the RPA on formation and cohesion (on PBEsol's orbitals) predicts that SrY2O4 (Cmcm, orthorhombic) has a RPA-calculated E_form of -3.60 eV atom⁻¹ and an E_coh (RPA) of 6.34 eV atom⁻¹.
the RPA on formation and cohesion (on PBEsol's orbitals) predicts that Li6GaSi (Cm, monoclinic) has a RPA-calculated E_form of -0.24 eV atom⁻¹ and an E_coh (RPA) of 2.22 eV atom⁻¹.
the RPA on formation and cohesion (on PBEsol's orbitals) gives CaPtSi3 (I4mm) a RPA-calculated E_form of -0.60 eV atom⁻¹.
the RPA on formation and cohesion (on PBEsol's orbitals) predicts that ScPtIn (P-62m, hexagonal) (remark: from fcc In) has a RPA-calculated E_form of -0.97 eV atom⁻¹.
the RPA on formation and cohesion (on PBE's orbitals) gives B2 TiRu (Pm-3m, cubic) a RPA-calculated E_form of -0.78 eV atom⁻¹ and an E_coh (RPA) of 6.25 eV atom⁻¹. In experiments on it, the formation enthalpy is -154 kJ/mol (calorimetry).
the RPA on formation and cohesion (on PBEsol's orbitals) gives TiNbGa2 (I4/mmm, tetragonal) (remark: from hcp Ti) a RPA-calculated E_form of -0.46 eV atom⁻¹.
the RPA on formation and cohesion (on PBEsol's orbitals) predicts that ε-NiIn (P6/mmm) (remark: from fcc In) has a RPA-calculated E_form of -0.20 eV atom⁻¹. Measurements on it find a formation enthalpy of -47.3 kJ/mol (at 298 K).
the RPA on formation and cohesion (on PBEsol's orbitals) gives B2 RhGa (Pm-3m, cubic) a RPA-calculated E_form of -0.74 eV atom⁻¹ and an E_coh (RPA) of 4.78 eV atom⁻¹. In the lab, it shows a formation enthalpy of -146 kJ/mol (give or take 0.024, by direct synthesis calorimetry).